DFT results

## NaCa2Si3O9H in P-1
r²SCAN results
mean atomic volume: 12 A^3/atom
expt.: volume 12.00 Å³/atom (diffraction)

## full-Heusler VCo2Si, transition: Curie
PBE force theorem, Monte Carlo results
Curie temperature from the magnetic force theorem: 415 K

## ScRb2F5 in P4/mmm
r²SCAN results
net spin moment: 0.0 μB per atom

## Th2LaO4N in R3m
r²SCAN results
net spin moment: 0.0 μB per atom

## Cr2SbAsO6 in Pmc2_1
r²SCAN results
highest magnetic moment on any atom: 2.42 Bohr magnetons
magnetization: 0.00 T
energy of the lowest non-ferromagnetic order relative to the ferromagnetic state: -6 meV per magnetic atom

## YbIr3B2 in P6/mmm
r²SCAN results
net spin moment: 0.0 μB per atom

## SnHgK2Se4 in I-42m
HSE results
computed smallest direct gap: 2.47 eV

## NiOsSe4 in P21/c
r²SCAN results
highest magnetic moment on any atom: 1.16 Bohr magnetons
magnetization: 0.00 T
magnitude of the spin polarization at the Fermi level: 0.0 %
energy of the lowest non-ferromagnetic order relative to the ferromagnetic state: -79 meV per magnetic atom

## V2HfSrO8 in C2/m
r²SCAN results
mean atomic volume: 15 A^3/atom

## Sr6SbAsN2 in Fm-3m, spin-restricted
r²SCAN+rVV10 results
ρ: 4.65 g/cm^3
atomisation energy per atom: 3.85 eV per atom

## Be3Ni6C in Cmmm
r²SCAN results
net spin moment: 0.0 μB per atom

## HgSr2S3 in C2
r²SCAN results
ρ: 4.79 g/cm^3
signed distance to the hull of all other phases (positive above): 27 meV/atom
atomisation energy per atom: 3.86 eV per atom

## YMgCo4 in F-43m
r²SCAN results
ρ: 6.70 g/cm^3
signed distance to the hull of all other phases (positive above): 24 meV/atom
atomisation energy per atom: 4.19 eV per atom
DOS at E_F: 1.08 per eV per atom

## Cu3CsO4 in P4/mmm
r²SCAN results
incompressibility: 51 GPa

## Al3RbF10 in P4/mbm
r²SCAN results
net spin moment: 0.0 μB per atom

## MgBaI4 in Pnma
r²SCAN+rVV10 results
ρ: 4.11 g/cm^3
signed distance to the hull of all other phases (positive above): 84 meV/atom
atomisation energy per atom: 3.22 eV per atom